GGA-PBEsol run on SnGeSi₄ [#119], -2.25% biaxial strain in the (001) plane (remark: doubtful: the gap is so narrow that the bands may be crossed or inverted) finished: computed E_g = 0.0 eV
HSE run on Au₂Mg₂Cs₂Se₃S [#8] finished: computed E_g = 3.1 eV
DSH run on Sn₃PO₄F₃ [#146] finished: computed E_g = 5.9 eV; vs lab value: optical gap 4.31 eV (at room temperature, by diffuse reflectance, on a powder)
GGA-PBEsol run on CdSr₂Se₂F₂ [#115] finished: computed E_g = 1.9 eV